compound; symmetry; case; theory; result; measured
ZnGeN2; R3m; biaxial ε∥ = -1.6%, (0001) plane; PBEsol; lowest optical phonon at the zone centre (negative if imaginary) 116.8 cm⁻¹; -
MoTiN2; P-6m2; -; PET-MAD-S 1.6 (machine-learned potential); lowest optical phonon at the zone centre (negative if imaginary) 192.5 cm⁻¹; -
ordered GaP0.5Sb0.5; P-4m2; using the Ga2AsSb cell parameters; PET-OMAD-S (machine-learned potential); lowest optical phonon at the zone centre (negative if imaginary) 77.12 cm⁻¹; -
SrCu2P2O6; I4/mcm; -; MACE-MPA-0 (machine-learned potential); lowest optical phonon at the zone centre (negative if imaginary) -636.0 cm⁻¹; -
PbSiN2; P3m1; -; MACE-MPA-0+D3(BJ) (machine-learned potential); lowest optical phonon at the zone centre (negative if imaginary) 109.0 cm⁻¹; -
In2GaSb3; Imm2; uniaxial [100] strain of +2.4%; PBEsol; lowest optical phonon at the zone centre (negative if imaginary) 39.97 cm⁻¹; -
InI3; -; ultrathin sheet; PBEsol; lowest optical phonon at the zone centre (negative if imaginary) 38.17 cm⁻¹; -
4H-SiC; -; uniaxial [1-100] strain of +0.8%; MACE-MPA-0 (machine-learned potential); lowest optical phonon at the zone centre (negative if imaginary) 186.1 cm⁻¹; -
Cd6SeS2Te3; P31m; -; PET-OMat-S (machine-learned potential); lowest optical phonon at the zone centre (negative if imaginary) 31.10 cm⁻¹; -
ordered PdGe0.25Si0.75; P2_1; -; PET-OMat-S (machine-learned potential); lowest optical phonon at the zone centre (negative if imaginary) 70.47 cm⁻¹; -
berlinite (AlPO4); P3_121; -; PBEsol; "lowest optical phonon at the zone centre (negative if imaginary) 44.07 cm⁻¹; mean electronic relative permittivity 2.408; long-wavelength refractive index (mean over directions) 1.552; birefringence (extraordinary less ordinary index) 0.010"; electronic permittivity 2.35 (along c, optical value quoted from Weber's handbook), refractive index 1.529 (berlinite, hexagonal, at 589 nm)
Ca2AgInO4; P4/mmm; -; SevenNet-0 (machine-learned potential); lowest optical phonon at the zone centre (negative if imaginary) -162.4 cm⁻¹; -